DFT results

Q: What does r²SCAN+D4 give for Rb₂CdF₂Cl₂ (space group I4/mmm) (at 6 gigapascals)?
A: The volume per atom is 20.6 A^3/atom.

Q: What does r2SCAN give for Mg₃PtCu₂ (space group P4/mmm)?
A: The volume per atom is 15.3 A^3/atom.

Q: What does PET-MAD-S 1.6 (machine-learned potential) give for InGaP₂ (space group R3m)?
A: The volume per atom is 23.0 A^3/atom.

Q: What does GAM give for La₂CuAuZn₄Ge₂ (space group Amm2)?
A: The volume per atom is 20.6 A^3/atom.

Q: What does HSE06 give for Sr₂HfO₄ (space group Pbam) (under biaxial strain of +1.5% in the (001) plane)?
A: The volume per atom is 15.2 A^3/atom.

Q: What does HSE06 give for YNi4Sn (space group Cmmm)?
A: The volume per atom is 15.0 A^3/atom.

Task: estimate the PET-OMat-S (machine-learned potential) result for Ta₃Mn₃Ir₃Al₂Tl (space group Imm2) (under biaxial strain of -1.5% in the (001) plane).
Answer: volume per atom 14.7 A^3/atom

When AgAlS2 (P3m1) is measured, the volume is 18.14 Å³/atom (diffraction).
Q: What does B1WC give for AgAlS2 (space group R-3m)?
A: The volume per atom is 19.1 A^3/atom.